DFT results

At the rev-vdW-DF2 level, α-germanium selenide in Pnma, no. 62 (-4.5% uniaxial strain along [001], other dimensions held) shows an energy difference ΔE with respect to the unstrained lattice of 6.675 meV/atom and a uniaxial tensile stress (negative in compression) of -2.116 GPa. Measurements on MgAg (Pm-3m) find a volume of 18.16 Å³/atom (diffraction). At the PW91 level, B2 MgAg shows a V/N of 18.5 Å³ per atom. According to GGA-PBE, tetragonal LaYGa₂O₆ in P4/mmm, no. 123 (remark: doubtful) has a hole effective mass (harmonic mean over directions) of 0.869 m_e. At the GGA-PBEsol level, rock-salt lithium chloride in Fm3̄m, no. 225 (+4.5% biaxial strain in the (110) plane, other dimensions held) shows an average nearest-neighbour interatomic distance of 2.588 Å, a shortest Cl–neighbor distance in the first coordination shell of 2.588 Å and a largest Cl–ligand distance in the first coordination shell of 2.644 Å. At the r²SCAN level, orthorhombic Ti₂IrNiSi₂ in Pmn2₁, no. 31 (-3% biaxial strain in the (100) plane) shows a computed band gap of 0.00 eV. Measurements on PdS (P42/m) find a volume of 17.07 Å³/atom (diffraction). At the MACE-MPA-0 (machine-learned potential) level, vysotskite (palladium sulfide) in P4₂/m, no. 84 shows a V/N of 18.0 Å³ per atom. At the vdW-DF-cx level, tetragonal AuZn₂ in I4/mmm, no. 139 shows a V/N of 14.9 Å³ per atom. Measurements on HfO2 (monoclinic, P21/c) find a smallest direct gap of 5.61 eV (powder, 300 K, diffuse reflectance). According to PBE0@PBE, anatase hafnium oxide has a computed lowest direct bandgap of 7.239 eV. According to RPBE, hexagonal Ni₂SeS in P6̄m2, no. 187 has an average electron speed at the Fermi level of 3.577 10⁵ m/s. At the GGA-PBE level, rhombohedral HfCrCN in R3m, no. 160 (at 5 GPa) shows a V/N of 10.4 Å³ per atom. At the GGA-PBE level, WNbO4 in Cmmm (on the lattice of WVO4) shows a mean density of states in a window of roughly ±0.2 eV centred on EF of 0.503 states/eV per atom. As measured, AlAs (F-43m) has a = 5.63 Å (cubic) and a density of 3.76 g/cm³ (zincblende, calculated from lattice parameter). At the r²SCAN level, zinc-blende AlAs in F-43m shows a lattice parameter a of 5.677 Å, a calculated density of 3.700 g cm⁻³ and an average nearest-neighbour interatomic distance of 2.458 Å. At the GGA-PBE level, cubic LaPtBi (lanthanum platinum bismuthide) in F4̄3m, no. 216 (on the lattice of LuPtBi) shows a lowest ω_opt(Γ) (< 0 if imaginary) of 115.0 1/cm. According to PET-MAD-S 1.6 (machine-learned potential), tetragonal TaNbN in P4/nmm, no. 129 has a C44 of 107.6 GPa. At the PET-MAD-S 1.6+D3(BJ) (machine-learned potential) level, tetragonal Cd₂SeTe in P4̄m2, no. 115 shows a bulk modulus K of 44 GPa. According to mBJ, BeSnO2 in I-42d has an average electron effective mass of 0.53 m_e. At the PET-OMat-S (machine-learned potential) level, trigonal WMoAl₁₀ in P312, no. 149 (-0.75% uniaxial strain along [1-100]) shows a V/N of 15.3 Å³ per atom. In experiments on unstrained ZrO2 (monoclinic, P21/c), the highest zone-centre phonon is 753 cm⁻¹ (powder, Raman spectroscopy). At the GGA-PBEsol level, anatase-type zirconia in I4₁/amd, no. 141 (-2.25% uniaxial strain along [001]) (remark: without LO-TO splitting) shows an ω_max(Γ) of 605 1/cm. According to WC, a sheet of CrBr₃ (chromium tribromide) has a net spin moment of 0.75 μ_B/atom. According to GGA-PBEsol, orthorhombic NaLi₂F₃ in Immm, no. 71 has an average electron effective mass of 0.71 m_e. At the GGA-PBE level, Al5As2Sb3 in R3m (on the lattice of Ga5As2Sb3) shows a hole effective mass (harmonic mean over directions) of 0.199 m_e. According to GGA-PBE, monoclinic In₂GaAl₃N₆ in Cm, no. 8 has a computed band gap of 1.66 eV. According to SevenNet-l3i5 (machine-learned potential), tetragonal Co₂AgAl₂ in I4/mmm, no. 139 (remark: doubtful: it relaxed to a cell whose proportions differ from the given one's by over 8%) has a lowest ω_opt(Γ) (< 0 if imaginary) of 72.59 1/cm. At the GGA-PBEsol level, Mn5Si3-type Zr5Si3 in P63/mcm shows a mean density of states in a window of roughly ±0.4 eV centred on EF of 0.548 states/eV per atom. At the PET-OMAD-S (machine-learned potential) level, ScPb2SbS6 in Fm-3m shows a lowest ω_opt(Γ) (< 0 if imaginary) of -169.4 1/cm. According to MACE-MPA-0 (machine-learned potential), PbCdTe2 in C2/m (-0.5% biaxial strain in the (001) plane) has an energy difference ΔE with respect to the unstrained lattice of 0.362 meV/atom and an average in-plane stress (tensile positive) of -0.367 GPa. According to bond-order (force field), rhombohedral CdZnTe₂ in R3m, no. 160 (-1% biaxial strain in the (0001) plane) has an energy difference ΔE with respect to the unstrained lattice of 1.075 meV/atom and an average in-plane stress (tensile positive) of -0.649 GPa. According to SevenNet-0 (machine-learned potential), VMo2N3 in P-6m2 has a formation enthalpy of -0.68 eV per atom. In experiments on CaV2O6 (C2/m), the formation enthalpy is -2330 kJ/mol (298 K). According to GGA-PBE, cubic CaV₂O₆ (calcium metavanadate) in Fm3̄m, no. 225 has a formation enthalpy of -2.33 eV per atom. At the r²SCAN level, tetragonal PbTiN₂ in P4/nmm, no. 129 (-1.2% biaxial strain in the (100) plane) shows an energy difference ΔE with respect to the unstrained lattice of 2.603 meV/atom and an average in-plane stress (tensile positive) of -2.228 GPa. According to SevenNet-l3i5 (machine-learned potential), monoclinic Ge₉Sn₂Si in Cm, no. 8 (+1.5% uniaxial strain along [001]) has an energy difference ΔE with respect to the unstrained lattice of 1.095 meV/atom and a uniaxial tensile stress (negative in compression) of 0.929 GPa. According to PBE+D3, trigonal InGa₂As₂Sb in P3m1, no. 156 (+2% biaxial strain in the (10-10) plane) (remark: doubtful: so small a gap may close between the k-points) has a computed band gap of 0.03 eV.